Simulation summary

| Compound | Space group | Case | Functional | Result | experimental value |
|---|---|---|---|---|---|
| HfTeSe | #156 | with the lattice vectors of PdTeSe | PBE+D3(BJ) | average nearest-neighbour interatomic distance 2.628 Å; average Hf-site bond length (6 nearest neighbors) 2.662 Å | - |
| Ru | Fm-3m | - | PBE | cell volume per atom 13.8 Å³/atom | Ru (P63/mmc): volume = 13.57 Å³/atom (diffraction) |